Simulation summary

Crystal	Space group	System	Theory	Result	measured
o-hafnium oxide	No. 29	under +2.4% shear between [100] and [010]	BEEF-vdW	theoretical E$_{g}$ (direct) 4.644 eV	unstrained HfO2 (monoclinic, P21/c): smallest direct gap 5.61 eV (powder, 300 K, diffuse reflectance)
cubic CuGaC$_{4}$P$_{4}$	No. 215	-	r2SCAN+D3(BJ)-ATM	CBM effective mass 1.36 m0	-